Relaxed structures from a DFT study of interstitial Au in BeO (P63mc)

They can include metastable forms and reference structures, such as a clean host or a free molecule. Learned potentials proposed many of the starting structures, and made any amorphous part.

A periodic cell (AuBe52O52, charge +2, net moment 1 μB), relaxed in r2SCAN with forces of up to 0.25 eV/Å left:
105
Lattice="6.7271 6.991 0 -2.6908 9.3213 0 4.0363 2.3303 8.741" pbc="T T T"
Be -0.114 1.436 0
Be 1.531 13.206 0.003
Be 0.103 4.654 1.146
O 4.049 3.884 1.645
O 0.032 6.145 1.616
O 5.404 6.202 1.647
O -1.314 8.541 1.629
O 1.366 8.532 1.637
O 6.732 8.531 1.649
O 4.068 8.565 1.637
O 0.017 10.887 1.629
O 2.716 10.881 1.637
O 5.48 10.929 1.608
O 2.732 6.219 1.661
O 4.053 13.223 1.651
O 1.279 3.953 1.933
Be 2.744 3.095 2.233
Be 4.076 5.434 2.191
Be 5.379 7.74 2.188
Be 0.029 7.809 2.178
Be 2.727 7.789 2.176
Be -1.317 10.087 2.177
Be 1.372 10.095 2.18
Be 4.013 10.083 2.187
Be 2.697 12.428 2.184
Be 4.054 14.78 2.187
Be 5.288 12.507 2.286
Be 1.503 5.538 2.361
Be 6.728 9.948 2.36
O 2.714 3.098 3.846
O 4.052 5.434 3.836
O 0.033 7.761 3.796
O 2.721 7.781 3.813
O 5.4 7.757 3.828
O 8.096 7.77 3.807
O 1.365 10.098 3.811
O 4.06 10.111 3.805
O 2.709 12.429 3.813
O 5.4 12.428 3.844
O 4.06 14.758 3.828
O 1.371 5.476 3.908
O 6.722 10.068 3.906
Be 5.402 6.206 4.347
Be 4.06 8.553 4.346
Be 5.423 15.544 4.326
Be 1.371 3.878 4.395
Be 4.055 3.87 4.356
Be 2.725 6.25 4.379
Be 6.751 8.506 4.393
Be 1.376 8.554 4.351
Be 0.023 10.864 4.367
Be 2.699 10.88 4.352
Be 5.387 10.867 4.397
Be 4.037 13.202 4.362
Be 6.736 13.23 4.395
O 5.46 15.549 5.949
O 4.039 3.859 5.989
O 2.67 6.244 5.991
O 5.402 6.205 6.014
O 6.767 8.53 6.01
O 9.438 8.529 6.005
O 1.386 8.553 5.997
O 4.052 8.565 5.99
O 2.704 10.884 5.994
O 5.402 10.866 6.014
O 8.089 10.869 6.021
O 4.056 13.179 5.983
O 6.721 13.219 6.015
Be 3.944 5.392 6.423
Be 4.194 14.716 6.42
Be 2.691 3.072 6.536
Be 2.717 7.785 6.499
Be 5.407 7.811 6.493
Be 8.107 7.752 6.54
Be 1.368 10.102 6.533
Be 4.045 10.13 6.511
Be 6.749 10.083 6.55
Be 2.7 12.428 6.515
Be 5.403 12.406 6.543
Be 8.041 12.419 6.52
Be 6.788 14.77 6.541
O 3.585 5.247 8.085
O 5.386 7.98 8.137
O 4.546 14.566 8.065
O 8.092 7.726 8.2
O 2.758 7.757 8.206
O 9.372 10.009 8.192
O 6.751 10.078 8.2
O 4.028 10.168 8.173
O 5.43 12.346 8.191
O 7.966 12.4 8.177
O 2.686 12.471 8.188
O 6.883 14.759 8.201
O 8.106 17.095 8.198
Au 5.42 5.786 8.451
Be 4.047 8.684 8.574
Be 9.211 13.186 8.626
Be 9.42 8.503 8.73
Be 6.773 8.551 8.733
Be 5.427 10.847 8.725
Be 8.059 10.848 8.719
Be 2.692 10.901 8.723
Be 4.159 13.092 8.736
Be 6.709 13.202 8.722
Be 8.137 15.562 8.735

A periodic cell (AuBe52O52, charge +4, net moment 1 μB), relaxed in r2SCAN with forces of up to 0.66 eV/Å left:
105
Lattice="6.7271 6.991 0 -2.6908 9.3213 0 4.0363 2.3303 8.741" pbc="T T T"
Be 0.001 1.516 0.034
Be 1.352 3.875 0.029
Be 2.715 6.195 0.001
Be -1.304 8.482 0.021
Be 1.369 8.5 0.008
Be 4.041 8.519 0.007
Be 0.021 10.833 0.021
Be 5.367 10.836 0.027
Be 1.359 13.208 0.006
O 1.344 3.864 1.647
O 4.011 3.872 1.627
O 0.076 6.193 1.607
O 5.402 6.191 1.639
O -1.309 8.495 1.639
O 1.363 8.503 1.646
O 0.01 10.84 1.645
O 2.677 10.821 1.633
O 5.404 10.821 1.644
O 2.74 6.193 1.651
O 4.05 8.531 1.65
O 6.75 8.502 1.651
Be 4.061 5.421 2.137
Be 5.387 7.783 2.149
Be 2.519 12.305 2.087
Be 5.615 12.307 2.096
O 4.061 13.097 2.052
Be 4.066 14.851 2.127
Be 2.642 3.063 2.151
Be 1.424 5.416 2.178
Be 0.045 7.727 2.175
Be 2.714 7.747 2.174
Be 1.33 10.027 2.172
Be 6.756 10.038 2.179
Be -1.322 10.066 2.173
Be 4.038 10.073 2.163
O 2.578 3.054 3.811
O 1.494 5.412 3.843
O 0.031 7.716 3.847
O 8.092 7.737 3.831
O 2.725 7.757 3.847
O 5.371 7.827 3.816
O 1.306 10.013 3.838
O 6.757 10.021 3.833
O 4.03 10.15 3.836
O 2.252 12.262 3.787
O 5.863 12.259 3.77
O 4.068 15.04 3.789
O 4.118 5.4 3.876
Au 4.079 12.94 4.036
Be 3.78 3.859 4.283
Be 5.355 6.368 4.265
Be 1.316 3.86 4.371
Be 2.745 6.226 4.381
Be 1.364 8.492 4.365
Be 6.766 8.511 4.369
Be 4.033 8.56 4.366
Be 2.598 10.728 4.393
Be 5.476 10.731 4.401
Be -0.011 10.84 4.362
Be 6.947 13.202 4.408
Be 5.498 15.563 4.396
Be 5.331 4.66 5.587
O 4.08 3.905 6.021
O 5.407 6.119 6.011
O 2.691 6.213 6.039
O 4.063 8.515 6.014
O 6.746 8.508 6.016
O 9.437 8.539 6.016
O 2.681 10.81 6.021
O 5.394 10.85 6.014
O 8.085 10.854 6.023
O 6.739 13.177 6.033
O 5.432 15.519 6.03
O 1.358 8.511 6.053
O 3.947 13.169 6.07
Be 2.724 7.758 6.541
Be 1.325 10.064 6.545
Be 5.409 7.817 6.578
Be 8.1 7.776 6.567
Be 9.359 10.049 6.59
Be 4.062 10.054 6.569
Be 6.752 10.063 6.577
Be 5.493 12.335 6.616
Be 8.074 12.393 6.58
Be 6.747 14.711 6.554
Be 3.879 5.503 6.718
Be 2.639 12.204 6.706
Be 4.183 14.884 6.687
O 4.039 5.415 8.243
O 6.746 5.412 8.219
O 2.71 7.74 8.221
O 5.408 7.728 8.182
O 8.094 7.745 8.197
O 4.059 10.068 8.191
O 6.746 10.067 8.204
O 9.436 10.073 8.2
O 2.694 12.377 8.236
O 5.391 12.398 8.199
O 8.085 12.4 8.206
O 6.744 14.731 8.228
O 8.086 17.046 8.222
Be 8.093 15.496 8.383
Be 4.085 8.529 8.721
Be 9.421 8.524 8.732
Be 6.742 13.152 8.739

A periodic cell (AuBe112O112, charge +4, net moment 1 μB), relaxed in r2SCAN:
225
Lattice="-1.3454 11.6517 -4.3705 -9.4179 6.991 4.3705 9.4179 -2.3303 8.741" pbc="T T T"
O -1.342 8.549 -2.717
O -2.691 10.874 -2.713
O -0.008 10.88 -2.702
O -4.034 13.213 -2.719
Be -1.347 10.099 -2.171
Be -2.662 12.409 -2.167
O 0.124 3.112 -0.532
O -1.332 5.445 -0.529
O -2.677 7.808 -0.535
O -0.001 7.776 -0.528
O -4.036 10.116 -0.533
O -1.347 10.11 -0.529
O 1.339 10.102 -0.531
O -5.388 12.434 -0.533
O -2.7 12.435 -0.536
O -6.742 14.742 -0.49
Be 0.046 1.555 0.01
Be -1.128 3.929 0.045
Be 0.038 6.238 0.008
Be -2.586 6.305 0.031
Be 1.347 8.544 0.003
Be -4.024 8.594 0
Be -1.318 8.579 0.01
Be 2.684 10.849 -0.02
Be -5.381 10.879 0.008
Be -2.691 10.886 0.007
Be -0.006 10.882 -0.005
Be -4.041 13.193 0.022
Be -5.372 15.522 0.045
Be -6.731 13.165 0.055
Be -8.097 15.527 0.056
Be -9.451 17.882 0.053
O -5.381 6.141 1.644
O -8.047 10.886 1.646
O -0.015 10.877 1.65
O 2.665 10.851 1.636
O -1.383 13.216 1.64
O 0.001 1.561 1.653
O -4.139 3.87 1.717
O -1.333 3.894 1.667
O 1.361 3.893 1.659
O -2.656 6.234 1.665
O 0.007 6.213 1.654
O 2.691 6.224 1.658
O -6.723 8.542 1.658
O -4.041 8.536 1.655
O 1.334 8.535 1.65
O -1.345 8.553 1.657
O 4.028 8.558 1.663
O -5.376 10.878 1.653
O -2.699 10.879 1.655
O -9.412 13.214 1.653
O -6.729 13.206 1.667
O -4.053 13.212 1.652
O -8.078 15.537 1.667
O -5.387 15.539 1.658
Be -0.092 12.418 2.147
Be 1.34 0.78 2.194
Be 0.043 3.105 2.206
Be 2.695 3.119 2.184
Be -1.294 5.445 2.22
Be 1.36 5.446 2.194
Be 4.028 5.453 2.187
Be -2.668 7.819 2.209
Be 0 7.762 2.191
Be 2.684 7.769 2.186
Be -5.384 7.871 2.226
Be -6.712 10.123 2.193
Be -4.036 10.119 2.194
Be -1.362 10.103 2.187
Be 1.301 10.057 2.171
Be 4.033 10.095 2.164
Be -8.064 12.436 2.2
Be -5.384 12.433 2.202
Be -2.723 12.434 2.186
Be -9.419 14.763 2.2
Be -6.729 14.757 2.206
Be -4.042 14.758 2.199
Be -8.086 17.086 2.203
Be -2.561 3.043 2.26
Be -3.892 5.609 2.336
O 1.334 0.784 3.834
O 4.028 0.78 3.85
O -2.694 3.109 3.84
O -0.002 3.114 3.841
O 2.687 3.116 3.835
O 5.381 3.107 3.847
O 1.343 5.441 3.842
O 4.034 5.441 3.842
O -0.017 7.749 3.839
O -8.054 7.761 3.844
O -5.376 7.757 3.839
O 2.688 7.78 3.841
O 5.376 7.778 3.843
O 1.281 10.042 3.832
O -6.691 10.097 3.838
O -4.039 10.088 3.846
O -1.376 10.085 3.838
O 4.032 10.173 3.839
O 2.225 12.292 3.79
O -8.062 12.439 3.844
O -5.392 12.431 3.843
O -2.743 12.432 3.837
O -0.161 12.415 3.816
O -6.729 14.767 3.844
O -4.047 14.765 3.843
O -6.743 5.443 3.882
O -4.031 5.441 3.866
O -1.348 5.434 3.85
O -2.698 7.763 3.853
Be 2.654 1.575 4.337
Be 4.016 3.899 4.346
Be 1.055 13.212 4.291
Be -0.016 1.562 4.368
Be -1.335 3.889 4.396
Be 1.337 3.897 4.368
Be -5.389 6.225 4.413
Be -2.657 6.224 4.415
Be 0.003 6.208 4.381
Be 2.683 6.219 4.363
Be 5.377 6.218 4.365
Be -1.346 8.541 4.371
Be 1.316 8.496 4.374
Be 4.032 8.518 4.378
Be 6.739 8.507 4.385
Be -6.726 8.558 4.38
Be -4.03 8.552 4.382
Be 2.579 10.733 4.4
Be -0.065 10.845 4.363
Be 5.489 10.755 4.408
Be -7.998 10.892 4.383
Be -5.372 10.886 4.372
Be -2.71 10.88 4.365
Be -6.722 13.216 4.379
Be -4.068 13.212 4.377
Be -1.452 13.216 4.373
Be -5.388 15.532 4.376
Be -2.713 15.539 4.37
O 2.636 1.569 5.992
O -1.354 3.886 6.029
O 1.339 3.889 6.032
O 4.025 3.888 6.014
O 6.74 3.886 6.005
O -5.387 6.214 6.031
O -2.688 6.212 6.035
O -0.005 6.209 6.027
O 2.681 6.224 6.016
O 5.383 6.219 6.02
O -6.729 8.548 6.024
O -1.345 8.545 6.022
O 1.332 8.533 6.023
O 4.036 8.548 6.017
O 2.664 10.83 6.025
O -5.38 10.885 6.026
O -2.695 10.884 6.021
O -0.006 10.886 6.017
O -4.046 13.215 6.03
O -1.357 13.211 6.029
O 1.367 13.25 6.029
O -2.701 15.528 6.022
O -4.039 8.544 6.068
O 5.387 1.477 6.44
Be 3.838 0.686 6.451
Be 6.942 0.687 6.463
Be 2.665 3.12 6.504
Be 8.1 3.122 6.547
Be 5.39 3.241 6.495
Be 4.023 5.491 6.516
Be 6.739 5.468 6.545
Be -5.42 7.754 6.526
Be -2.657 7.75 6.525
Be -4.041 10.143 6.516
Be -1.362 10.095 6.55
Be -0.019 3.111 6.553
Be -4.037 5.432 6.567
Be -1.338 5.429 6.566
Be 1.337 5.448 6.553
Be -0.003 7.753 6.556
Be 2.681 7.771 6.555
Be 5.386 7.773 6.56
Be 1.296 10.047 6.578
Be 4.048 10.062 6.578
Be -2.72 12.436 6.561
Be -0.103 12.385 6.595
Be -4.053 14.761 6.559
Be -1.396 14.756 6.573
Be 2.614 12.208 6.725
O 7.195 0.644 8.146
O 8.126 -1.607 8.206
O -0.012 3.114 8.213
O 2.699 3.102 8.234
O 5.385 3.433 8.163
O -4.04 5.44 8.208
O -1.346 5.44 8.211
O 1.342 5.445 8.216
O 4.012 5.519 8.189
O -2.688 7.772 8.217
O 0.003 7.77 8.201
O 2.685 7.787 8.204
O -1.342 10.108 8.195
O 1.339 10.1 8.211
O -2.693 12.432 8.208
O 0.001 12.431 8.204
O -1.34 14.747 8.215
Be -4.038 8.543 8.301
Au 5.391 1.304 8.427
Be 3.959 4.056 8.64
Be 1.283 3.924 8.747
Be -2.692 6.191 8.722
Be -0.011 6.227 8.739
Be 2.655 6.267 8.744
Be 1.346 8.549 8.744
Be -1.315 8.566 8.712
Be -2.672 10.887 8.723
Be 0.002 10.872 8.753
Be -1.353 13.205 8.754
Be 3.982 2.34 10.017
O 1.305 3.908 10.404
O -2.672 6.192 10.376
O 0.001 6.228 10.398
O -1.292 8.568 10.352
Be -1.318 5.403 10.919
Be 1.329 5.476 10.944
Be 0.066 7.78 10.924
Be 2.49 3.207 11.092

A periodic cell (AuBe52O52, charge +4, net moment 1 μB), relaxed in r2SCAN with forces of up to 0.16 eV/Å left:
105
Lattice="6.7271 6.991 0 -2.6908 9.3213 0 4.0363 2.3303 8.741" pbc="T T T"
Be 2.729 6.149 0.027
Be 0.003 6.192 0.022
Be 5.388 6.158 0.032
Be -1.375 8.434 0.013
Be 4.071 8.486 0.005
Be 5.427 10.865 0.028
Be 1.413 13.191 0.046
Be 4.056 13.157 0.025
Be -0.076 1.507 0.095
Be 1.32 3.967 0.19
Au 0.444 10.549 0.44
O 1.186 8.764 1.524
O 2.642 10.853 1.65
O 1.311 3.924 1.745
O 4.012 3.85 1.703
O 2.685 6.209 1.678
O 5.375 6.181 1.703
O -0.005 6.251 1.662
O 4.026 8.525 1.657
O 6.687 8.534 1.69
O -1.397 8.569 1.679
O 5.392 10.857 1.661
O 4.025 13.185 1.697
Be 4.033 5.407 2.211
Be 1.318 5.477 2.239
Be 2.834 7.677 2.244
Be 5.366 7.741 2.217
Be -0.061 7.786 2.177
Be 4.081 10.055 2.203
O -0.196 10.993 2.155
Be 2.674 12.42 2.214
Be 5.392 12.414 2.193
Be 4.017 14.731 2.179
Be 6.716 10.088 2.259
Be 1.193 0.759 2.358
Be 2.636 3.244 2.38
Be 1.472 10.067 2.462
O 2.69 7.75 3.828
O 0.035 7.77 3.799
O 4.037 10.058 3.829
O 5.387 12.395 3.848
O 1.343 5.426 3.855
O 4.032 5.41 3.867
O 5.372 7.73 3.868
O 8.033 7.741 3.946
O 6.735 10.056 3.874
O 2.68 12.377 3.869
O 2.69 3.137 3.977
O 1.364 10.059 3.969
O 4.05 14.72 3.998
Be 5.314 6.213 4.321
Be 4.032 13.086 4.281
Be 6.751 13.197 4.343
Be 1.323 3.88 4.435
Be 4.038 3.867 4.409
Be 2.665 6.191 4.371
Be 1.367 8.492 4.433
Be 4.04 8.514 4.401
Be 6.705 8.518 4.445
Be 2.722 10.812 4.412
Be 5.394 10.812 4.359
Be 5.518 15.565 4.36
Be -0.016 10.879 4.463
Be 4.148 14.752 5.739
O 2.679 6.199 6.015
O 4.06 8.468 6.044
O 2.71 10.779 6.034
O 5.386 10.792 5.979
O 6.758 13.194 5.964
O 5.455 15.504 6.001
O 4.066 3.855 6.071
O 5.414 6.083 6.108
O 1.364 8.49 6.057
O 6.725 8.47 6.069
O 9.427 8.51 6.086
O 8.07 10.844 6.067
O 4.004 13.181 6.09
Be 2.665 12.254 6.43
Be 5.466 12.348 6.389
Be 3.913 5.422 6.488
Be 4.062 10.017 6.541
Be 6.751 10.025 6.547
Be 8.081 12.392 6.538
Be 2.675 3.055 6.594
Be 2.702 7.742 6.583
Be 5.403 7.726 6.617
Be 8.084 7.721 6.59
Be 1.336 10.025 6.579
Be 6.758 14.708 6.564
Be 5.661 4.799 7.374
O 5.757 12.199 7.934
O 2.618 12.407 8.138
O 4.174 5.362 8.193
O 2.721 7.726 8.235
O 8.09 7.692 8.243
O 6.796 9.987 8.213
O 9.442 10.039 8.242
O 4.051 10.074 8.197
O 8.207 12.374 8.206
O 6.744 14.69 8.228
O 8.075 17.031 8.235
O 5.398 7.726 8.259
O 6.718 5.378 8.372
Be 5.478 10.694 8.604
Be 6.936 13.164 8.675

A periodic cell (AuBe52O52, net moment 1 μB), relaxed in r2SCAN:
105
Lattice="6.7271 6.991 0 -2.6908 9.3213 0 4.0363 2.3303 8.741" pbc="T T T"
Be 1.32 7.133 1.273
O 1.322 3.88 1.637
O 4.009 3.896 1.623
O 5.329 6.23 1.628
O 0.035 6.265 1.64
O 2.609 6.261 1.638
O 6.726 8.559 1.628
O -0.006 10.878 1.632
O 2.67 10.884 1.632
O 5.369 10.892 1.627
O 4.034 13.23 1.626
O -1.394 8.565 1.651
O 4.042 8.557 1.653
Be 2.672 12.44 2.148
Be 2.687 3.094 2.162
Be 4.031 5.428 2.164
Be 5.392 7.78 2.157
O 1.324 8.421 2.233
Be -1.358 10.124 2.164
Be 1.33 10.106 2.21
Be 4.02 10.123 2.16
Be 6.7 10.092 2.163
Be 5.337 12.429 2.161
Be 3.984 14.78 2.161
Be 1.325 5.313 2.258
Be 2.835 7.849 2.393
Be -0.191 7.86 2.396
O 2.674 3.119 3.799
O 1.332 5.448 3.822
O 4.009 5.438 3.798
O 5.382 7.772 3.794
O 8.066 7.772 3.812
O 4.016 10.105 3.805
O 6.713 10.106 3.798
O 5.364 12.438 3.789
O 2.671 12.452 3.78
O 3.993 14.783 3.803
O 1.321 10.154 3.862
O 2.764 7.742 3.95
O 6.608 14.748 3.952
Be 1.34 3.882 4.344
Be 4.02 3.886 4.343
Be 5.352 6.224 4.344
Be 6.72 8.541 4.323
Be 1.326 8.565 4.348
Be 2.665 10.911 4.339
Be 5.361 10.884 4.335
Be 3.999 13.229 4.319
Be 2.696 6.199 4.404
Be 4.073 8.558 4.388
Be -0.021 10.896 4.371
Be 6.697 13.201 4.381
Be 5.307 15.557 4.42
O 6.708 8.515 5.938
O 2.647 10.925 5.946
O 8.091 10.902 5.939
O 3.987 13.243 5.931
O 4.018 3.902 5.983
O 2.679 6.206 6.017
O 5.348 6.223 5.984
O 4.04 8.535 5.979
O 1.335 8.571 6.004
O 9.383 8.565 6.008
O 5.367 10.894 5.956
O 6.753 13.22 5.971
O 5.344 15.543 6.034
Be 6.772 10.08 6.448
Be 2.683 3.126 6.542
Be 4.019 5.441 6.539
Be 2.665 7.768 6.517
Be 5.368 7.773 6.493
Be 8.057 7.771 6.535
Be 1.323 10.128 6.539
Be 3.958 10.099 6.468
Be 8.059 12.424 6.53
Be 2.675 12.451 6.506
Be 5.36 12.525 6.455
Be 3.996 14.775 6.546
Be 6.722 14.778 6.544
O 3.591 9.894 7.978
O 7.134 9.879 7.958
O 5.357 12.948 7.974
O 4.02 5.451 8.189
O 6.644 5.528 8.193
O 2.629 7.692 8.177
O 8.078 7.704 8.186
O 5.346 7.789 8.157
O 9.494 10.127 8.194
O 8.052 12.417 8.176
O 2.693 12.455 8.161
O 6.766 14.831 8.192
O 7.976 17.132 8.193
Be 3.927 8.514 8.561
Be 6.776 8.511 8.567
Au 5.373 11.004 8.65
Be 4.059 3.899 8.707
Be 5.337 6.249 8.709
Be 9.377 8.568 8.703
Be 2.62 10.886 8.687
Be 8.105 10.86 8.69
Be 9.383 13.178 8.705
Be 4.004 13.286 8.693
Be 6.725 13.274 8.691
Be 5.373 15.521 8.701
Be 8.06 15.582 8.701

A periodic cell (AuBe52O52, charge +4, net moment 1 μB), relaxed in HSE06 with forces of up to 0.33 eV/Å left:
105
Lattice="6.7271 6.991 0 -2.6908 9.3213 0 4.0363 2.3303 8.741" pbc="T T T"
Be 1.354 3.896 0.021
Be -0.002 6.201 0.023
Be 2.683 6.229 0.01
Be 1.344 8.55 0.027
Be 3.987 8.581 0.022
Be 2.688 10.877 0.034
Be 5.358 10.891 0.017
Be 1.347 13.199 0.025
Be 0.048 10.897 0.071
Be 4.028 13.149 0.08
Au 6.731 6.993 0.681
O 1.348 3.872 1.662
O 4.043 3.893 1.682
O 0.008 6.216 1.656
O 2.716 6.212 1.651
O 1.349 8.544 1.686
O 4.067 8.534 1.673
O -0.001 10.856 1.735
O 2.687 10.87 1.714
O 5.391 10.868 1.655
O 4.041 13.211 1.716
O 6.748 8.469 1.949
O 5.464 6.24 1.962
O -1.33 8.536 2.049
Be 2.689 3.126 2.2
Be 1.352 5.443 2.183
Be 3.993 5.42 2.208
Be 0.065 7.713 2.234
Be 2.702 7.757 2.189
Be 1.361 10.078 2.178
Be 4.058 10.098 2.195
Be 6.733 10.162 2.202
Be 2.69 12.43 2.207
Be 5.408 12.418 2.21
Be 5.276 7.834 2.452
Be -1.232 10.12 2.475
Be 4.076 14.625 2.474
O 1.347 5.449 3.827
O 2.702 7.765 3.832
O 6.73 10.1 3.837
O 2.698 3.125 3.888
O 4.041 5.446 3.867
O 0.015 7.737 3.883
O 4.052 10.09 3.857
O 2.695 12.432 3.906
O 5.392 12.421 3.855
O 5.355 7.787 3.99
O 8.091 7.785 4.028
O 1.35 10.105 4.037
O 4.04 14.716 4.016
Be 1.308 3.929 4.34
Be 4.039 3.924 4.312
Be 2.764 10.886 4.26
Be 2.673 6.222 4.363
Be 5.388 6.218 4.445
Be 1.354 8.426 4.363
Be 4.006 8.538 4.429
Be 6.699 8.584 4.444
Be -0.04 10.93 4.377
Be 5.407 10.883 4.369
Be 4.089 13.179 4.433
Be 6.732 13.184 4.403
Be 5.406 15.492 4.454
Be 1.349 10.039 5.854
O 2.659 6.253 6.013
O 1.332 8.51 6.015
O 4.016 8.522 6.05
O 5.415 10.886 6.016
O 8.027 10.921 5.977
O 4.036 3.934 6.095
O 5.406 6.237 6.066
O 9.401 8.549 6.097
O 6.686 8.579 6.062
O 2.72 10.857 6.106
O 4.061 13.185 6.065
O 6.717 13.208 6.057
O 5.374 15.492 6.073
Be 2.593 3.185 6.333
Be 2.74 12.46 6.319
Be 4.022 5.661 6.498
Be 7.876 7.66 6.505
Be 4.227 10.002 6.501
Be 2.664 7.781 6.595
Be 5.369 7.777 6.604
Be 6.731 10.126 6.585
Be 5.411 12.422 6.601
Be 8.049 12.463 6.572
Be 4.035 14.735 6.607
Be 6.72 14.737 6.605
Be 9.32 8.462 7.74
Be 2.762 10.731 7.743
Be 3.987 4.042 7.78
O 9.34 10.148 8.001
O 4.02 5.51 8.145
O 8.032 7.742 8.14
O 4.076 10.075 8.144
O 2.659 12.425 8.118
O 2.667 7.791 8.236
O 5.381 7.771 8.235
O 6.726 10.116 8.23
O 8.061 12.438 8.23
O 8.054 17.099 8.192
O 6.719 5.412 8.254
O 5.367 12.43 8.257
O 6.731 14.766 8.256

A periodic cell (AuBe52O52, charge +3), relaxed in HSE06 with forces of up to 0.23 eV/Å left:
105
Lattice="6.7271 6.991 0 -2.6908 9.3213 0 4.0363 2.3303 8.741" pbc="T T T"
Be -0.048 1.589 0.02
Be 2.735 6.22 0.004
Be 5.372 6.252 0.014
Be 4.004 8.538 0.011
Be 2.688 10.936 0.01
Be 1.373 13.235 0.013
Be 3.979 13.274 0.027
Be 1.508 3.81 0.118
Be 5.231 10.799 0.138
Au 0.004 6.802 0.468
O 1.245 8.44 1.594
O -1.36 8.572 1.648
O 6.695 8.574 1.647
O -0.011 10.874 1.644
O 1.375 3.837 1.687
O 4.042 3.887 1.658
O 2.653 6.182 1.657
O 5.373 6.223 1.658
O 3.979 8.52 1.661
O 5.317 10.829 1.703
O 2.668 10.872 1.658
O 4.056 13.21 1.661
O -0.011 5.927 2.104
Be 2.719 3.091 2.219
Be 4.039 5.431 2.19
Be 2.673 7.716 2.199
Be 5.356 7.772 2.191
Be 3.978 10.056 2.226
Be 6.713 10.102 2.225
Be -1.378 10.174 2.197
Be 1.323 10.176 2.186
Be 2.683 12.442 2.194
Be 4.007 14.765 2.212
Be 1.426 5.319 2.347
Be 5.272 12.328 2.346
Be -0.073 8.05 2.438
O 2.691 3.102 3.845
O 4.029 5.45 3.84
O 2.661 7.776 3.849
O 5.368 7.786 3.843
O 8.06 7.785 3.826
O 1.323 10.101 3.799
O 6.728 10.119 3.841
O 2.676 12.448 3.822
O 4.028 14.775 3.846
O 1.386 5.418 3.947
O -0.027 7.819 3.936
O 4.012 10.091 3.86
O 5.322 12.42 3.936
Be 4.024 3.883 4.349
Be 5.374 6.224 4.333
Be 4.023 8.549 4.34
Be 6.732 8.575 4.342
Be 2.662 10.905 4.338
Be 1.354 3.87 4.42
Be 2.699 6.223 4.381
Be 1.334 8.588 4.39
Be -0.015 10.887 4.378
Be 5.38 10.874 4.385
Be 4.001 13.224 4.404
Be 6.717 13.201 4.401
Be 5.331 15.575 4.43
O 4.012 3.898 6.005
O 5.362 6.233 6.009
O 1.32 8.605 6.019
O 6.762 8.584 5.99
O 9.408 8.571 6.024
O 2.646 10.926 5.96
O 5.41 10.907 5.993
O 4.015 13.241 6.039
O 6.736 13.247 6.037
O 2.705 6.265 6.054
O 4.037 8.553 6.061
O 8.075 10.898 6.053
O 5.358 15.569 6.051
Be 4.03 5.397 6.416
Be 2.61 7.842 6.397
Be 5.483 7.808 6.385
Be 4.022 10.201 6.393
Be 6.735 10.127 6.532
Be 1.328 10.157 6.538
Be 2.671 12.475 6.524
Be 5.385 12.481 6.519
Be 2.672 3.122 6.563
Be 8.088 7.795 6.563
Be 8.052 12.445 6.566
Be 4.039 14.777 6.568
Be 6.706 14.793 6.561
Be 4.056 7.097 7.798
O 4.007 10.531 7.95
O 5.459 7.651 8.121
O 6.773 5.442 8.219
O 4.021 5.585 8.214
O 2.692 7.739 8.198
O 8.086 7.799 8.217
O 6.69 10.102 8.196
O 9.404 10.142 8.222
O 8.038 12.431 8.227
O 5.413 12.536 8.189
O 2.632 12.572 8.193
O 6.752 14.807 8.216
O 8.086 17.14 8.204
Be 5.448 11.042 8.606
Be 2.593 11.074 8.665
Be 4.046 13.24 8.735

A periodic cell (AuBe52O52, charge +2, net moment 1 μB), relaxed in HSE06 with forces of up to 0.43 eV/Å left:
105
Lattice="6.7271 6.991 0 -2.6908 9.3213 0 4.0363 2.3303 8.741" pbc="T T T"
Be -0.001 1.52 0.025
Be 1.383 3.901 0.045
Be 0.008 6.195 0.029
Be 2.676 6.249 0.034
Be 5.417 6.185 0.035
Be -1.353 8.501 0.033
Be 1.321 8.506 0.027
Be 4.071 13.207 0.03
Be -0.169 10.769 0.128
Be 1.347 13.395 0.126
Au 3.139 10.621 0.382
O 1.368 3.88 1.67
O 4.028 3.92 1.702
O -0.009 6.199 1.676
O 2.68 6.238 1.675
O 5.383 6.206 1.68
O -1.35 8.526 1.682
O 6.723 8.532 1.67
O 1.334 8.574 1.676
O 4.046 8.555 1.677
O 5.39 10.848 1.684
O -0.04 10.86 1.703
O 4.012 13.177 1.683
Be 2.691 3.106 2.241
Be 1.345 5.441 2.214
Be 4.024 5.477 2.233
Be -0.007 7.752 2.211
Be 2.68 7.782 2.213
Be 5.4 7.75 2.219
Be -1.382 10.075 2.238
Be 6.757 10.07 2.212
O 2.537 10.957 2.177
Be 5.379 12.418 2.219
Be 4.033 14.752 2.211
Be 4.125 10.038 2.407
Be 1.235 10.075 2.364
Be 2.653 12.525 2.365
O 2.696 7.781 3.845
O 6.731 10.08 3.841
O 2.703 3.092 3.862
O 1.341 5.431 3.862
O 4.034 5.445 3.854
O 0.001 7.752 3.87
O 5.379 7.764 3.857
O 8.058 7.761 3.866
O 5.377 12.413 3.876
O 4.036 14.758 3.855
O 1.29 10.067 3.966
O 4.062 10.072 3.957
O 2.684 12.485 3.97
Be 1.35 3.854 4.361
Be 4.016 3.904 4.432
Be 2.703 6.228 4.357
Be 5.372 6.22 4.368
Be 1.36 8.529 4.401
Be 4.042 8.514 4.435
Be 6.721 8.534 4.397
Be 5.409 10.847 4.404
Be -0.026 10.867 4.438
Be 2.673 10.88 4.43
Be 4.037 13.221 4.395
Be 6.724 13.194 4.364
Be 5.376 15.539 4.357
O 2.733 6.228 5.975
O 5.381 6.223 6.026
O 1.388 8.539 6.037
O 6.726 8.533 6.047
O 5.39 10.831 6.034
O 8.075 10.821 5.979
O 4.04 13.223 6.041
O 5.374 15.534 6.016
O 4.026 3.886 6.066
O 4.045 8.525 6.069
O 9.416 8.523 6.07
O 2.699 10.874 6.073
O 6.713 13.204 6.09
Be 5.342 12.33 6.433
Be 8.162 12.371 6.425
Be 3.993 14.794 6.439
Be 6.786 14.832 6.422
Be 2.699 3.078 6.57
Be 4.055 5.432 6.559
Be 2.715 7.744 6.565
Be 5.388 7.77 6.582
Be 8.066 7.784 6.58
Be 1.36 10.095 6.585
Be 4.029 10.068 6.585
Be 6.743 10.079 6.556
Be 2.67 12.417 6.582
Be 5.473 13.918 7.862
O 8.497 12.185 7.952
O 5.181 12.413 8.124
O 6.634 14.924 8.117
O 4.177 5.417 8.225
O 6.843 5.382 8.221
O 2.698 7.721 8.228
O 5.405 7.754 8.239
O 8.052 7.824 8.241
O 9.474 10.006 8.226
O 4.039 10.067 8.241
O 6.735 10.127 8.22
O 2.645 12.385 8.24
O 8.089 17.047 8.242
Be 8.17 10.743 8.708
Be 9.594 13.166 8.709
